crystal, space group, system, experiment, functional, remark, computed energy band gap [eV]
rhombohedral TiBaO3, -, -, TiBaO3 (P4mm): band gap = 3.3 eV (n-type), GW (G₀W₀@LDA), -, 4.34
LaYAl2O6, R32, -, -, HSE06@PBE, -, 6.68
AgAuCu2, "Pmm2, orthorhombic", biaxially strained by +1% in the (001) plane, -, GGA-PBE, -, 0.00
InSc3Y3N7, "R3m, rhombohedral", -, -, SCAN, -, 0.77
In3PAs2, "I-4m2, tetragonal", biaxially strained by -1.5% in the (001) plane, "unstrained In3PAs2 (alloy, F-43m): band gap = 0.7 eV (0 K, transmission edge and photoluminescence)", r²SCAN, -, 0.43
ordered In0.25Ga0.75S, "P3m1, trigonal", -, -, rVV10, -, 0.79
AlInS3, "R3c, rhombohedral", biaxially strained by +2% in the (0001) plane, -, WC, -, 1.35
MoCaSr2O6, "Fm-3m, cubic", -, "MoCaSr2O6 (P21/c): band gap = 2.7 eV (powder, diffuse reflectance)", HSE06@PBE, -, 3.94
H, I4/mmm, -, "H2 (solid, P63/mmc): band gap = 15.0 eV (solid molecular hydrogen)", r²SCAN+D3(BJ), doubtful: it relaxed to a cell whose proportions differ from the given one's by over 8%, 8.65
CuIr, "R-3m, rhombohedral", lattice parameters set to CoCu values, -, GGA-PBEsol, -, 0.00
ZrOS, P213, +1.5% uniaxial strain along [111], -, GGA-PBE, -, 2.45
SrGeTeSe6, P312, -, -, DFT-LDA, -, 0.00
ordered Hg0.5Zn0.5Se, "P3m1, trigonal", "(0001) biaxial strain, ε∥ = +1.6%, ε⊥ = 0", -, PBE+D3(BJ), -, 0.00
HfSrCO, "R3m, rhombohedral", "(0001) biaxial strain, ε∥ = -2.4%, ε⊥ = 0", -, HSE06@PBE, -, 1.60
PbS, Cmcm, -, PbS (Fm-3m): band gap = 0.41 eV (direct), DFT-LDA, -, 0.95
GaCaLi, "P-6m2, hexagonal", biaxially strained by -1.6% in the (0001) plane, -, r²SCAN, -, 0.00
HfNbTiN3, Imm2, -, -, GGA-PBE, -, 0.00
LiAlO2, R-3m, -, -, PBE+U, -, 3.83
NbTiCN, "R3m, rhombohedral", lattice parameters set to CrNbCN values, -, LDA (VWN), -, 0.00
ordered Sc0.5Al0.5N, "P4/mmm, tetragonal", biaxially strained by +1% in the (110) plane, -, r²SCANh, -, 1.84
C14 YOs2, P63/mmc, -, "band gap = 0 eV (a metal, no gap)", r²SCAN, -, 0.00
CrK3F7, "P4/mbm, tetragonal", uniaxial strain ε = +3% along [100], -, revPBE, doubtful: the gap is so narrow that the bands may be crossed or inverted, 0.10
ordered HfS1.75Se0.25, "P3m1, trigonal", biaxially strained by -0.75% in the (0001) plane, -, DFT-LDA, -, 0.54
ScNaO2, "I41/amd, tetragonal", -, -, LDA (VWN), -, 3.42
GeHf3O8, P312, -, -, DFT-LDA, -, 4.82
B6N5P, "Cm, monoclinic", biaxially strained by +2.4% in the (001) plane, -, PW91, -, 1.96
Co6NbHfTa2Ge2, "P3m1, trigonal", -, -, GGA-PBEsol, -, 0.00
ZrHf3Ba4S12, "P-1, triclinic", uniaxial strain ε = -1% along [001], -, GGA-PBEsol, -, 1.06
AgF2, -, 2D form, -, HSE, -, 0.00
Be4CdS5, I-4m2, -, -, HSE, -, 3.81
Al3Ni2Co, "P4/mmm, tetragonal", biaxially strained by +2% in the (001) plane, -, GGA-PBEsol, -, 0.00
BiSbO4, "Cmmm, orthorhombic", uniaxial strain ε = +1.6% along [001], -, GW (G₀W₀@PBE), -, 1.57